Computed values

Q: What does LDA (VWN) give for Sc2CO in R-3m?
A: The calculated E_gap is 0.0 eV.

Task: estimate the DFT-r2SCAN result for ZrNb2N3 in Immm (-1.2% biaxial strain in the (100) plane).
Answer: electronic DOS in a window of about ±0.2 eV centered on the Fermi energy 0.372 states/eV per atom

Task: estimate the DFT (LDA) result for ordered Ge0.25Si0.75 in Pmn2_1 (+1.5% biaxial strain in the (001) plane) (remark: without LO-TO splitting).
Answer: highest Γ-point phonon frequency 487 cm⁻¹
Experiment gives Ge0.25Si0.75 (diamond-type random alloy, Fd-3m) a highest zone-centre phonon of 502 cm⁻¹ (film, 300 K, Raman scattering).

Q: What does LDA+U give for the hafnium titanium vanadium oxide Hf2TiVO8 in Cm?
A: The largest atomic spin magnetic moment is 1.030 μ_B.

Task: estimate the TPSS result for Sn2Ge3Si7 in Cm.
Answer: electronic DOS in a window of about ±0.4 eV centered on the Fermi energy 0.166 states/eV per atom

Task: estimate the DFT-PBE result for ordered InGa0.5Al0.5O3 in P-6m2 (+1% biaxial strain in the (0001) plane).
Answer: strain energy 2.068 meV atom⁻¹ and half-trace of the in-plane stress tensor (compression negative) 2.792 GPa

Q: What does PBE+D3 give for Ag2SiTeO6 in R3 (remark: doubtful: it includes the strain energy of another functional's geometry)?
A: The formation energy per atom is -1.0 eV per atom.

Q: What does HSE06@PBE give for 4H-carborundum (-3.6% biaxial strain in the (0001) plane, other dimensions held)?
A: The calculated E_gap is 2.9 eV.
In experiments on unstrained SiC (4H polytype, P63mc), the band gap is 3.26 eV.

Q: What does DFT-PBEsol give for BaFe2TiO6 in R3 (-1% uniaxial strain along [0001])?
A: The magnetic moment per atom is 0.0 μB/atom.

Q: What does DFT-r2SCAN give for hexagonal Ti3Sn?
A: The electronic DOS in a window of about ±0.2 eV centered on the Fermi energy is 0.950 states/eV per atom.

Q: What does PBE+U give for the rubidium silver manganese fluoride Rb2AgMnF6 in Fm-3m?
A: The largest atomic spin magnetic moment is 4.230 μ_B.

Task: estimate the MACE-MPA-0+D3(BJ) (machine-learned potential) result for ordered GaP0.25As0.75 in Pmm2.
Answer: formation energy per atom -0.3 eV per atom

Q: What does DFT-PBEsol give for SrRuO3 in Pnma (+1.5% shear strain between [010] and [001])?
A: The magnetic moment per atom is 0.4 μB/atom.
As measured, unstrained SrRuO3 (GdFeO3-type orthorhombic perovskite, Pnma) has a saturation moment per atom of 0.32 μB (approximate).

Task: estimate the r2SCAN+D3(BJ) result for ZrPtAs2Cl2 in P2/m.
Answer: formation energy per atom -0.6 eV per atom

Task: estimate the rVV10 result for Ge2C3 in R3m (at 2 GPa).
Answer: lattice parameter a 2.907 Å, c-axis lattice parameter 46.67 Å, crystal density 5.288 g/cc, mean nearest-neighbour (NN) spacing 1.800 Å, minimum first-shell distance around Ge 1.869 Å and first-shell Ge bond distance (max.) 2.546 Å

Task: estimate the GFN1-xTB (tight binding) result for BP (boron monophosphide) in P6_3/mmc.
Answer: Voigt–Reuss–Hill shear modulus 39.30 GPa, VRH-averaged elastic modulus E 100.6 GPa, second-order elastic constant C11 415.5 GPa, second-order elastic constant C12 158.8 GPa and second-order elastic constant C13 2.44 GPa
In the lab, BP (F-43m) shows a shear modulus of 136 GPa and a Young's modulus of 324 GPa.